Simulation summary

* Pb$_{2}$TiSnO$_{6}$ [Fm-3m, #225], +2% uniaxial strain parallel to [110]: MACE-MPA-0 (machine-learned potential) V/N 13.4 Å^3/atom
* cubic perovskite potassium niobate: DFT (PBEsol) D$_{calc}$ 4.718 g/cm^3, average nearest-neighbour interatomic distance 2.158 Å, a-axis lattice constant 3.987 Å, closest interatomic contact involving niobium 1.993 Å [experimental value: density = 4.634 g/cm³ (cubic perovskite, calculated from crystal structure), a = 4.02 Å (E2_1 (perovskite type), listed as cubic, diffraction)]
* Fe$_{2}$Ni [Cmmm, #65]: MEAM (force field) V/N 11.7 Å^3/atom
* rocksalt niobium nitride: SCAN V/N 10.6 Å^3/atom [experimental value: volume = 10.57 Å³/atom (diffraction)]
* Ti$_{3}$Ru$_{2}$Al$_{3}$ [Pmm2, #25]: DFT (PBE) a-axis lattice constant 3.176 Å, b-axis lattice constant 4.344 Å, unit-cell edge length c 8.730 Å, D$_{calc}$ 5.882 g/cm^3, average nearest-neighbour interatomic distance 2.624 Å
* germanium dichloride, 2D sheet: DFT (PBEsol) theoretical band gap 2.51 eV
* Ge$_{3}$Si$_{5}$C$_{5}$Sn$_{3}$ [R3m, #160], +4.5% (0001) biaxial strain: PET-OMat-S (machine-learned potential) E$_{strain}$ 40.17 meV/atom, direction-averaged in-plane stress σ$_{ip}$ (positive for tension) 8.195 GPa
* BiSbSeTe2, sheet: DFT (PBEsol) electron effective mass m* 0.09 m_e
* Ba$_{2}$BiTaO$_{6}$ [R-3, #148], +1% (0001) biaxial strain: PBE0@PBE theoretical band gap 4.43 eV [experimental value: Ba2BiTaO6 (R-3): band gap = 3.2 eV (film, 40 nm, optical absorption)]
* Ga$_{4}$Al$_{3}$Sb$_{7}$ [R3m, #160]: DFT (PBEsol) electron effective mass m* 0.03 m_e
* zinc-blende ZnSe [F-43m]: r2SCAN+D4 bulk elastic modulus 67 GPa [experimental value: bulk modulus = 62.5 GPa]
* TiNbO$_{4}$ [P2$_{1}$/c, #14]: WC (remark: doubtful: it includes the strain energy of another functional's geometry) formation energy per atom -2.69 eV/atom